Simulation summary

Formula & Symmetry & Case & expt. & Method & Remark & Result \\
\hline
FeCoNi$_2$ & P4mm, tetragonal & (110) facet, 3.5 Å film & - & DFT-PBEsol & - & average nearest-neighbour interatomic distance 2.351 Å; height difference between the highest and lowest nuclei in the film 1.805 Å; shortest nearest-neighbor distance 2.298 Å \\
MoN & P6$_3$/mmc, hexagonal & (11$\bar{2}$0) facet, 7.0 Å film & MoN (phase not stated): work function 5.33 eV (capacitor top electrode material) & DFT-r2SCAN & - & E$_{vac}$ − E$_F$ 4.2 eV \\
Ge$_3$N$_4$ & - & film with its surfaces parallel to the (0001) planes, about 8 Å thick & - & HSE06@PBE & - & calculated band gap 1.9 eV \\
Ge$_5$SiN$_8$ & I$\bar{4}$, tetragonal & Ge-site Ga (site 2 of 2), 1 in 10 & - & DFT-r2SCAN & - & unit cell dimension a 6.796 Å; length of lattice vector c 6.718 Å; average distance from the dopant site to its 4 nearest neighbors 1.913 Å; relative variation of the volume per atom 0.846 % \\
AlTaO$_4$ & C2/m, monoclinic & - & volume 11.73 Å³/atom (diffraction) & MACE-MPA-0 (machine-learned potential) & - & atomic volume 12 Å³ per atom \\
cristobalite-type BAsO4 & I-4 & (100) surface, 6.9 Å film & - & PBE+D3(BJ) & - & conduction band minimum below the vacuum level 3.7 eV \\
NbMoCr$_2$Al$_2$C$_2$ & P3m1, trigonal & neutral Mo vacancy defect, 32-atom cell & - & DFT-PBEsol & doubtful: the average over energy may be far from the value at the Fermi level itself, and can even change the other way & electronic DOS in a window of about ±0.4 eV centered on the Fermi energy 0.571 states/eV per atom \\
SnPtS2Se2 & P3m1 & neutral Se-on-Pt antisite, 24-atom cell, from the pure elements & - & SCAN & doubtful: it includes the strain energy of another functional's geometry & E$_{form}$ 2.5 eV \\
LaIrGe$_3$ & I4mm, tetragonal & Ge-site In (5-fold site), 1 in 15 & - & rev-vdW-DF2 & - & electronic DOS in a window of about ±0.4 eV centered on the Fermi energy 0.326 states/eV per atom \\
Hf & P6/mmm & (0001) surface, 10.1 Å film & - & revPBE & - & electronic DOS in a window of about ±0.2 eV centered on the Fermi energy 0.769 states/eV per atom \\
In$_2$GaAl$_3$P$_6$ & P31m, trigonal & - & - & DFT-PBE & - & ρ$_{calc}$ 3.474 g/cm³; average nearest-neighbour interatomic distance 2.408 Å; unit cell dimension a 6.907 Å; length of lattice vector c 6.551 Å; avg. distance from Ga to its 4 NNs 2.368 Å; avg. distance from In to its 4 NNs 2.546 Å \\
NaTh$_3$ & Pm$\bar{3}$m, cubic & - & - & DFT (LDA) & doubtful & Fermi velocity averaged over the Fermi surface 3.373 10⁵ m/s \\
1T-TiSe$_2$ & P$\bar{3}$m1, trigonal & isolated sheet, 2 layers & - & optB88-vdW & - & E$_{vac}$ − E$_F$ 5.5 eV \\
cementite-type Pd$_3$P & - & (010) facet, 7.4 Å film & - & DFT-PBEsol & - & average nearest-neighbour interatomic distance 2.282 Å; height difference between the highest and lowest nuclei in the film 5.984 Å; shortest nearest-neighbor distance 2.268 Å \\
ZrTiN & Pmn2$_1$, orthorhombic & (100) facet, 4.8 Å film & - & DFT-PBE & - & average nearest-neighbour interatomic distance 2.029 Å; height difference between the highest and lowest nuclei in the film 3.110 Å; shortest nearest-neighbor distance 1.933 Å \\
Li$_2$MnF$_6$ & P4$_2$/mnm, tetragonal & neutral F vacancy defect (site 2 of 2), 36-atom cell & - & PBE+U & - & net spin magnetisation per cell 13 μB; maximum spin magnetic moment on a single atom 3.724 μB \\
Si$_3$C & P3m1, trigonal & - & - & DFT-PBEsol & - & electronic DOS in a window of about ±0.4 eV centered on the Fermi energy 0.239 states/eV per atom \\
Ge$_2$N$_2$O & Cmc2$_1$, orthorhombic & (010) facet, 8.7 Å film & - & PBE0@PBE & - & calculated band gap 3.7 eV \\
TiO$_2$ & P3$_1$21, trigonal & (10$\bar{1}$1) facet, 3.9 Å film & TiO2 (phase not stated): ionisation energy 7.3 eV & DFT-PBE & - & valence band maximum below the vacuum level 7.4 eV \\
Zn2SeS & P-4m2 & As substituting for S, 1 in 8 & - & DFT-PBEsol & - & calculated max. energy gap near E$_F$ 1.199 eV; calculated electronic gap between occupied and empty levels 0.000 eV \\
MgZnO$_2$ & P3m1, trigonal & (11$\bar{2}$0) facet, 9.8 Å film & - & HSE03 & - & conduction band minimum below the vacuum level 3.2 eV \\
AuS & - & film with its surfaces parallel to the (10$\bar{1}$0) planes, about 10 Å thick & - & DFT-r2SCAN & - & electronic DOS in a window of about ±0.2 eV centered on the Fermi energy 0.670 states/eV per atom \\
WCrN2 & P3m1 & - & - & DFT-r2SCAN & doubtful: it includes the strain energy of another functional's geometry & ΔH$_f$ -0.4 eV per atom \\
Ge$_2$SiN$_4$ & P2$_1$/m, monoclinic & (010) facet, 6.0 Å film & - & HSE06@PBE & - & valence band maximum below the vacuum level 7.1 eV \\
TiSiN$_2$O & P2$_1$, monoclinic & - & - & DFT (LDA) & - & bulk modulus K 104 GPa \\
rock-salt TiC & Fm-3m & neutral Ti vacancy, 32-atom cell, Ti-rich & - & MACE-MPA-0 (machine-learned potential) & - & E$_{form}$ 7.6 eV \\
BAlN$_2$ & - & film with its surfaces parallel to the (11$\bar{2}$0) planes, about 9 Å thick (on the ordered crystal's own axes) & - & AM05 & doubtful & conduction band minimum below the vacuum level 3.1 eV \\
TiW$_4$ & Fmmm, orthorhombic & (010) facet, 9.0 Å film & - & DFT-PBEsol & - & average nearest-neighbour interatomic distance 2.681 Å; height difference between the highest and lowest nuclei in the film 6.819 Å; shortest nearest-neighbor distance 2.658 Å \\
TiN & - & Ti-site In, 1 in 16 & - & DFT-r2SCAN & doubtful: it includes the strain energy of another functional's geometry & ΔE$_{sub}$ 5.7 eV \\
Mn$_3$Co$_3$AsSbP & P$\bar{6}$, hexagonal & - & - & MACE-MPA-0 (machine-learned potential) & - & bulk modulus K 133 GPa \\
CoPtSi2 & Pmc21 & (010) surface, 17.7 Å film & - & DFT-r2SCAN & - & surface energy 2.2 J m⁻² \\
InScZnO$_4$ & R3m, rhombohedral & neutral O vacancy defect (next to 1 Sc and 3 Zn), 28-atom cell, from the pure elements & - & MACE-MPA-0 (machine-learned potential) & - & E$_{form}$ 5.0 eV \\